| Formula | Symmetry | experiment | Functional | Remark | Result |
|---|---|---|---|---|---|
| Ti16Ge8O47Se | P1 | - | HSE06 hybrid DFT | - | volume 19.7 Å³ per atom |
| (010)-oriented Sc5As4Te surface | #71 | - | r2SCAN meta-GGA | on (010), N next to Sc, H to As and Sc | barrier to splitting adsorbed NH3 in r2SCAN 1.60 eV; barrier to splitting gaseous NH3 in r2SCAN 0.46 eV; energy of NH3's fragments side by side in r2SCAN 0.42 eV; transition-state energy for splitting NH3 in r2SCAN 0.46 eV |
| Al2Cd2Hf8N5 | #164 | - | r2SCAN meta-GGA | - | energy of formation -1.22 eV per atom |
| WZnN2 | #160 | - | HSE06 hybrid DFT | - | calculated band gap 0.41 eV |
| Al3GaTe5 | #155 | - | the study of doping limits (r2SCAN+rVV10, against HSE06's band edges) | - | p-type doping limit above the valence-band top 0.34 eV; n-type doping limit below the conduction-band bottom 1.27 eV; lower doping limit 0.34 eV |
| W2La5O12 | #12 | - | r2SCAN+U+rVV10 | - | volume 15.2 Å³ per atom |
| ilmenite BiNaO3 | - | volume 14.31 Å³/atom (diffraction) | r2SCANh | - | volume 14.2 Å³ per atom |
| Ga3CuLa2 | #187 | - | r2SCAN meta-GGA | - | bulk modulus 70 GPa |